First-principles data

Compound  Space group  Theory  Result  lab value
Y3Ga3Ge2  Cmcm  r2SCAN  Drude plasma energy ħΩ_p 2.96 eV; root-mean-square Fermi velocity 4.33 ×10⁵ m/s; λ × ρ_0 26.0 ×10⁻¹⁶ Ω m²; plasma frequency along the direction where it is lowest 2.87 eV; highest plasma frequency ω_p in any direction 3.08 eV; ρλ product along the best axis 24.5 ×10⁻¹⁶ Ω m²  -
AlIrFeHf  F-43m  r2SCAN  bandgap pressure coefficient α_P 5.2 meV/GPa; calculated change in band gap per unit volumetric strain -1.12 eV; calculated volume deformation potential of the minimum direct band gap -1.25 eV; bulk modulus under hydrostatic loading 216 GPa  -
BeAm2Si2O7  P-421m  HSE06  calculated E_g 1.50 eV  -
Zn2Mg4Y  P42/mnm  r2SCAN  volume per atom 21.2 Å^3/atom  -
PuLaO2Br2  P4mm  r2SCAN+rVV10  c-axis hole mass m_h,c 7.6 m₀  -
SrMg4Ni  Pmma  r2SCAN  hyperbolic spectral bandwidth Δ(ħω) 0.00 eV; average interband ε₂ between 800 and 2500 nm 36  -
Cs4GeBr6  R-3c  r2SCAN+SOC  spin-orbit-induced spin splitting in the valence band 0.00 meV; spin-splitting parameter α of the valence band 0.00 eV Å; conduction-band spin splitting Δ_c 0.00 meV; k-linear conduction-band spin-splitting coefficient 0.00 eV Å  -
GaInIr2  P4/mmm  r2SCAN  minimum Ir–Ga interatomic distance 2.60 Å; minimum Ir–In interatomic distance 2.84 Å  -
BaSrIn  Pnma  r2SCAN  Drude plasma energy ħΩ_p 1.61 eV; root-mean-square Fermi velocity 1.78 ×10⁵ m/s; λ × ρ_0 38.3 ×10⁻¹⁶ Ω m²; plasma frequency along the direction where it is lowest 1.31 eV; highest plasma frequency ω_p in any direction 1.87 eV; ρλ product along the best axis 27.5 ×10⁻¹⁶ Ω m²  -
AlIrNiTi  F-43m  HSE06  maximum magnitude of the atomic-sphere moment μ(Ni) 1.07 μ_B; maximum magnitude of the atomic-sphere moment μ(Ti) 0.12 μ_B  -
Pt2VTi  P4/mmm  r2SCAN  unsigned on-site spin magnetic moment (V, w/ SOC) 1.80 μ_B  -
Ca3PtZn8  R-3m  r2SCAN  free-carrier plasma energy without interband screening 4.71 eV; lowest-energy plasmon 11.61 eV; −ε′/ε″ (633 nm) 0.50; solar absorptance at zero transmittance 28 %; visible transmittance T_vis at a film thickness of 10 nm 24 %; hyperbolic spectral bandwidth Δ(ħω) 0.00 eV  -
SrPd2Ge  P63/mmc  r2SCAN  average QTAIM charge of Sr 1.42 e; average QTAIM charge of Pd -0.67 e; average QTAIM charge of Ge -0.08 e  -
C4H7CuNO5  P21/c  r2SCAN+rVV10  electron effective mass at 18° from [101] 4.0 m₀; effective electron mass in the b direction 7.4 m₀; electron effective mass at 21° from [10−1] 44 m₀  -
Zn4MgTe5  P3m1  r2SCAN+rVV10  mean Mg Bader volume 7.3 Å^3; mean Zn Bader volume 17.0 Å^3; mean Te Bader volume 43.2 Å^3  -
ZnFe4Y  F-43m  r2SCAN  net magnetization 1.54 Bohr magnetons per atom  -
BiLaS3  P21/m  r2SCAN+rVV10  ΔE(VB1–VB2) 0.02 eV  -
Zr3Hf2  C2/c  r2SCAN  real part ε_1 of the complex permittivity for 633 nm light -1.8; Im(ε) at 633 nm 30  -
Ni3P2O8  P-1  r2SCAN+U  volume per atom 10.9 Å^3/atom  Ni3P2O8 (P21/c): volume 10.65 Å³/atom (diffraction)
YKP2O7  P21/c  r2SCAN shifted to the HSE06 gap  refractive index at 589 nm for light polarized at 7° to a 1.56; refractive index along the b axis at 589 nm 1.57; principal refractive index at 589 nm (axis nearly normal to the ab plane) 1.57  -
LiTaIr2  Fm-3m  r2SCAN  real part ε_1 of the complex permittivity for 633 nm light -7.8; Im(ε) at 633 nm 23  -
Sn2CdCl6  C2/m  r2SCAN+rVV10  electron band mass 0.66 m₀  -
Bi2HgCs5  C2/c  r2SCAN+rVV10  average QTAIM charge of Cs 0.65 e; average QTAIM charge of Hg -0.56 e; average QTAIM charge of Bi -1.34 e  -
U4Li3KS12  Im-3  r2SCAN  minimum Li–S interatomic distance 2.60 Å; minimum U–S interatomic distance 2.61 Å; minimum K–S interatomic distance 3.51 Å  -
TlSi3As3  Pbam  r2SCAN+rVV10  number of electrons in occupied 6s states per Tl atom 1.9; occupied Tl 6s band centre relative to the VBM -5.50 eV; number of electrons in occupied 6p states per Tl atom 1.0; number of electrons in occupied 3p states per Si atom 2.6; number of electrons in occupied 4s states per As atom 1.6; occupied As 4s band centre relative to the VBM -11.10 eV  -
RbNaSnF6  P-31c  r2SCAN  number of electrons in occupied 2p states per F atom 5.7; occupied F 2p band centre relative to the VBM -0.83 eV  -
LaY2Ag  P4/mmm  r2SCAN  small-sphere absorption in water over the 400–700 nm range 21 μm²/μm³; small-sphere absorption in water over the 700–1350 nm range 5.1 μm²/μm³  -
Hf2Mn3Ge  R-3m  r2SCAN  color coordinate L* 77; a* value 2; CIELAB b* (+ yellow, − blue) 4; CIELAB chroma 4  -
SnIn2Ba2  C2/m  r2SCAN  average QTAIM charge of Ba 1.21 e; average QTAIM charge of In -0.70 e; average QTAIM charge of Sn -1.02 e  -
ULaBa2O6  I4/m  r2SCAN+U  mean Ba Bader volume 25.0 Å^3; mean La Bader volume 18.1 Å^3; mean U Bader volume 15.1 Å^3; mean O Bader volume 15.5 Å^3  -
Ba4S3  R-3m  r2SCAN+rVV10  number of interstitial electrons per formula unit 0.48  -
UHgTlBr6  P-31c  HSE06  calculated direct band gap 1.31 eV  -